{"formula": "RhTi5Al6", "sg": "P4/mmm", "xc": "PBE", "computed band gap [eV]": 0.00}
{"formula": "ordered Si0.5Ge0.125Sn0.375", "sg": "P2", "case": "under uniaxial strain of +2% in the [010] direction", "xc": "r2SCAN", "longest distance from Ge to its first shell of neighbours [Å]": 2.630, "mean transverse strain [%]": -0.556}
{"formula": "Na5Cl3I2", "sg": "C2/m", "case": "-0.5% biaxial strain in the (001) plane", "xc": "PBE", "lattice constant a [Å]": 14.03, "lattice constant b [Å]": 4.263, "lattice constant c [Å]": 10.58, "density [g/cm³]": 2.860, "mean distance to the nearest neighbour [Å]": 2.896, "shortest distance from Na to its first shell of neighbours [Å]": 2.794}
{"formula": "Pt5CoSi2Ge", "sg": "Pm", "case": "under biaxial strain of +2% in the (001) plane, other dimensions fixed", "xc": "PBEsol", "density of states within about 0.2 eV of the Fermi level [states/eV per atom]": 0.523, "spin polarisation near the Fermi level [%]": -34.81, "largest spin moment on one atom [μB]": 0.573, "energy relative to the unstrained cell [meV/atom]": 14.67, "mean in-plane stress, positive in tension [GPa]": 8.143}
{"formula": "Ta2WPtSe8", "sg": "P3m1", "xc": "r2SCAN", "remark": "doubtful: it includes the strain energy of another functional's geometry", "energy of formation [eV/atom]": -0.56}
{"formula": "HfSiC2", "sg": "P3m1", "xc": "PBEsol", "lattice constant a [Å]": 3.299, "lattice constant c [Å]": 11.08, "density [g/cm³]": 7.337, "mean distance to the nearest neighbour [Å]": 1.984}
{"formula": "barium hexaboride", "sg": "Pm-3m", "case": "under biaxial strain of -3.6% in the (110) plane, other dimensions fixed", "xc": "PBEsol", "mean distance to the nearest neighbour [Å]": 1.871, "shortest distance from B to its first shell of neighbours [Å]": 1.655, "longest distance from B to its first shell of neighbours [Å]": 1.760}
{"formula": "hexagonal gallium(III) nitride", "xc": "r2SCAN", "volume [Å³/atom]": 11.4, "experimental value": "volume = 11.52 Å³/atom (diffraction)"}
{"formula": "Sn2OF2", "sg": "C2/m", "case": "under biaxial strain of +1% in the (001) plane, other dimensions fixed", "xc": "LDA", "remark": "doubtful: the k-points may have missed a band edge, or a crossing of bands", "hole mass (harmonic mean over directions) [m_e]": 1.046}
{"formula": "SnPtS2Se2", "sg": "P3m1", "case": "under uniaxial strain of -1.2% in the [1-100] direction", "xc": "r2SCAN+D3(BJ)", "energy relative to the unstrained cell [meV/atom]": 1.352, "uniaxial stress, positive in tension [GPa]": -1.564}
{"formula": "zinc blende boron phosphide", "sg": "F-43m", "case": "+2.25% biaxial strain parallel to (001)", "xc": "GFN1-xTB (tight binding)", "energy relative to the unstrained cell [meV/atom]": 12.32, "mean in-plane stress, positive in tension [GPa]": 7.098}
{"formula": "NaCa4AsO3", "sg": "P-6m2", "xc": "MACE-MPA-0 (machine-learned potential)", "remark": "without LO-TO splitting", "top optical phonon [cm-1]": 484}
{"formula": "Ag4In7Sb", "sg": "R3m", "xc": "SevenNet-0 (machine-learned potential)", "energy of formation [eV/atom]": -0.04}
{"formula": "Ti3NbC4", "sg": "R-3m", "xc": "MACE-MPA-0 (machine-learned potential)", "remark": "without LO-TO splitting", "top optical phonon [cm-1]": 708}
{"formula": "Ba2SbTaO6", "sg": "P4/mmm", "xc": "SCAN", "density of states within about 0.2 eV of the Fermi level [states/eV per atom]": 0.109}
{"formula": "MoTe2", "case": "sheet", "xc": "PBEsol", "ionization energy [eV]": 4.93}
{"formula": "tin", "sg": "P6_3/mmc", "xc": "PBE", "density [g/cm³]": 5.409, "mean distance to the nearest neighbour [Å]": 2.867, "lattice constant a [Å]": 4.686, "lattice constant c [Å]": 15.33, "mean distance from the Sn site to its 4 nearest neighbours [Å]": 2.871, "experimental value": "Sn (A5, I41/amd): density = 7.3 g/cm³ (298 K)"}
{"formula": "zinc blende Si0.5Ge0.5", "sg": "F-43m", "xc": "PBE", "volume [Å³/atom]": 22.1}
{"formula": "InGaAl2O6", "sg": "Cm", "xc": "SevenNet-0 (machine-learned potential)", "bulk modulus [GPa]": 146}
{"formula": "YCo5", "sg": "P6/mmm", "case": "-1% biaxial strain parallel to (0001)", "xc": "PBEsol", "strain normal to the (0001) plane [%]": 0.789}
{"formula": "Pb2Ge2Se3Te3", "sg": "Cm", "case": "under biaxial strain of +3% in the (001) plane, other dimensions fixed", "xc": "LDA", "density of states within about 0.2 eV of the Fermi level [states/eV per atom]": 0.556, "energy relative to the unstrained cell [meV/atom]": 15.74, "mean in-plane stress, positive in tension [GPa]": 2.841}
{"formula": "rock salt zirconium mononitride", "xc": "optB86b-vdW", "volume [Å³/atom]": 12.0, "experimental value": "volume = 11.99 Å³/atom (diffraction)"}
{"formula": "ordered Si0.375Ge0.625", "sg": "P-43m", "case": "-0.5% biaxial strain parallel to (001)", "xc": "LDA", "remark": "without LO-TO splitting", "top optical phonon [cm-1]": 413}
{"formula": "tin(IV) nitride", "sg": "P31c", "xc": "PET-OMat-S (machine-learned potential)", "lowest optical phonon at the zone centre (negative if imaginary) [cm⁻¹]": 23.21}
{"formula": "delafossite PdCoO2", "sg": "R-3m", "xc": "optB88-vdW", "volume [Å³/atom]": 10.6}
{"formula": "Ba2CaAs2", "sg": "Cmc21", "case": "+3.6% biaxial strain in the (001) plane, other dimensions held", "xc": "HSE06@PBE", "computed band gap [eV]": 1.72}
{"formula": "NbSiC2", "sg": "P3m1", "xc": "CHGNet 0.3.0 (machine-learned potential)", "volume [Å³/atom]": 12.3}
{"formula": "ordered CdSe0.25Te0.75", "sg": "Cm", "xc": "bond-order (force field)", "energy relative to the Pm structure [meV/atom]": 1.39}
{"formula": "TiAl3O6", "sg": "R3", "xc": "r2SCAN", "remark": "doubtful: it includes the strain energy of another functional's geometry", "energy of formation [eV/atom]": -3.23}
{"formula": "AsCuS2", "sg": "P3m1", "xc": "PBEsol", "density [g/cm³]": 4.747, "mean distance to the nearest neighbour [Å]": 2.305, "lattice constant a [Å]": 3.674, "lattice constant c [Å]": 6.063, "mean distance from the As site to its 6 nearest neighbours [Å]": 2.589}
{"formula": "A-gadolinia", "xc": "PBE", "largest spin moment on one atom [μB]": 6.883}
{"formula": "WZ aluminum arsenide", "xc": "PET-MAD-S 1.6 (machine-learned potential)", "volume [Å³/atom]": 23.0, "experimental value": "AlAs (F-43m): volume = 22.67 Å³/atom (diffraction)"}